DFT results

Crystal; Space group; Case; experimental value; Functional; Remark; Result
Th3PoO8; Cm; (010) surface; -; r2SCAN; -; surface energy γ 1.20 J/m^2
Ge2 Ir2 Ta1 V1; P-4m2, No. 115; -; -; r2SCAN; -; theoretical minimum vertical gap between the valence and conduction bands 1.05 eV
Mn2SiO4; Fd-3m; temperature: 300, mass of: Mn, mass: 27.0; -; Boltzmann equation in r2SCAN+U, with Mn's mass set to 27; without scattering by spins; "directionally averaged κ_L at room temperature from the r2SCAN+U phonon BTE with one element's mass altered 9.35 W/m·K; maximum directional κ_lat at room temperature from the phonon BTE with r²SCAN+U force constants and an artificial mass for one element 9.35 W/m·K; κ_lat along the lowest-conductivity axis (T = 300 K, BTE, r²SCAN+U, mass of one atomic species changed) 9.35 W/m·K; lattice thermal conductivity anisotropy ratio κ_max/κ_min at room temperature (BTE, r2SCAN+U, one element's mass changed) 1.00; average isotopically pure lattice thermal conductivity at room temperature (BTE, r2SCAN+U, atomic mass of one element modified) 9.38 W/m·K; lattice thermal conductivity along the a axis at room temperature from the Boltzmann transport equation using r²SCAN+U, with the mass of one element altered 9.35 W/m·K"
P2 Sr1 Th1; I4_1/amd, No. 141; -; -; r2SCAN+rVV10; -; mean atomic volume 27.1 A^3/atom
H1 O1 Tm1; P-43m, No. 215; -; -; r2SCAN; -; κ_L along the highest-κ direction at room temperature (r2SCAN, BTE) 13.50 W/m·K
F6 Pb4 Te1(0001); R-3m, No. 166; -; -; r2SCAN+rVV10; -; surface energy γ 0.36 J/m^2
Nb3 W1(111); Fm-3m, No. 225; -; -; r2SCAN; -; surface energy γ 2.75 J/m^2
Fe3 Ir2 S12 Te1; P2_1/m, No. 11; -; -; r2SCAN; -; ε_∞ (r2SCAN) 15.29
Au7 Pd5; P2/m, No. 10; -; -; r2SCAN; -; net spin moment 0.00 μB/atom
Al3 Be1 Co4 Fe4 Si4; P-43m, No. 215; -; -; r2SCAN; -; mean atomic volume 10.3 A^3/atom
RaHfSe3; C2/m; no spin; -; r2SCAN+rVV10; -; "calculated density 7.33 g/cc; E_coh 5.18 eV per atom"
Mg1 Ni3 O7(0001); R-3c, No. 167; spin polarisation off; -; r2SCAN; -; ionization potential (IP) 8.47 eV
N1 O7 W3; Amm2, No. 38; -; -; r2SCAN; -; "energy width ΔE of the transparent range above the lowest plasmon resonance 0.83 eV; width of the spectral range with hyperbolic behavior 0.28 eV; chroma in the L*a*b* color space 15; color coordinate L* 42; a* value 1; b* color value (+ yellow, − blue) -15"
rock salt lead polonide(110); -; -; -; r2SCAN+rVV10; -; surface energy γ 0.41 J/m^2
Au1 Sn3; Im-3, No. 204; -; -; r2SCAN; -; mean atomic volume 27.9 A^3/atom
S1 Se5; C2/c, No. 15; temperature: 300; -; derived from AMSET without the carriers' screening of phonons (r2SCAN's bands fitted to HSE06's, with spin-orbit coupling), and from the phonons' Boltzmann equation (r2SCAN+rVV10); -; ZT_max (n-type, T = 600 K, κ_ph scaled from 300 K) 2.06
CaCu4Si3; P4/mmm; (102) surface; -; r2SCAN; -; work function φ 4.14 eV
Ag2 Be7 Te8; P-4m2, No. 115; -; -; r2SCAN+rVV10; -; "calculated density 5.60 g/cc; energy relative to competing phases 54 meV atom⁻¹; E_coh 3.49 eV per atom"
bismuth trisulfide (Bi2S3); R-3m, No. 166; carriers: holes, per-atom: 0.1; -; r2SCAN; -; "superconducting T_c at 0.1 holes/atom (r2SCAN) 5.5 K; anisotropic T_c at a doping of 0.1 holes per atom (r2SCAN) 6.0 K; EPC constant λ at a p-type doping level of 0.1 holes/atom (r2SCAN) 0.77; logarithmic average phonon frequency ω_log at 0.1 holes per atom in r2SCAN 11.4 meV"
Cd1 Ge7 Te8; R3m, No. 160; temperature: 600, bands: hse06, carriers: holes, doping: 19; -; perturbation theory (r2SCAN); -; ion-clamped dielectric constant passed to AMSET 35.1
Si3As4O12; C2; -; -; r2SCAN+rVV10; -; "calculated density 3.48 g/cc; E_coh 5.25 eV per atom"
Ir1 Mg2 Sn1(0001); P6_3/mmc, No. 194; -; -; r2SCAN; -; work function φ 3.08 eV
stannous oxide (SnO); Cmce, No. 64; -; SnO (tP4, P4/nmm): density = 6.45 g/cm³; rev-vdW-DF2; -; "calculated density 6.16 g/cc; energy relative to competing phases 120 meV atom⁻¹"
B1 O6 Sb1 Te1; P-1, No. 2; -; -; r2SCAN+rVV10; -; net spin moment 0.00 μB/atom
G-phase Ti6Ni16Ge7; -; -; -; r2SCAN; -; net spin moment 0.00 μB/atom
Be1 Cd4 S5; I-4, No. 82; -; -; r2SCAN; -; formation energy from the elements -0.87 eV per atom
Al9 Ga3 Sc2 Si1 Zn1; Pmmm, No. 47; -; -; r2SCAN; -; mean atomic volume 16.3 A^3/atom
TmTa5B12; Pmmm; -; -; isotropic Eliashberg theory in r2SCAN; -; T_c (isotropic Migdal–Eliashberg) 6.6 K
H2 Hf2 N1; P-3m1, No. 164; -; -; PBEsol; -; bulk modulus B_0 206 GPa
Bi8 Cu3 Li1 Te2; R3m, No. 160; -; -; r2SCAN+rVV10; -; "G-modulus 17 GPa; elastic modulus (E) 45 GPa"
K2Be2Si3O9; P21/c; (001) surface; -; r2SCAN; -; surface energy γ 0.52 J/m^2
β-lead(IV) oxide; -; -; volume = 13.88 Å³/atom (diffraction); r2SCAN; -; mean atomic volume 14.2 A^3/atom